Calculated properties

Q: What does HSE06@PBE give for an atomically thin sheet of Ge₃Si₃P₄As₂?
A: The calculated smallest direct gap is 2.520 eV.

Task: estimate the revTPSS result for beta-silicon nitride (+1.2% strain applied along the [1-100] axis).
Answer: calculated smallest direct gap 4.637 eV
In experiments on unstrained Si3N4 (cubic spinel, Fd-3m), the band gap is 4.8 eV (powder, soft X-ray absorption and emission spectroscopy).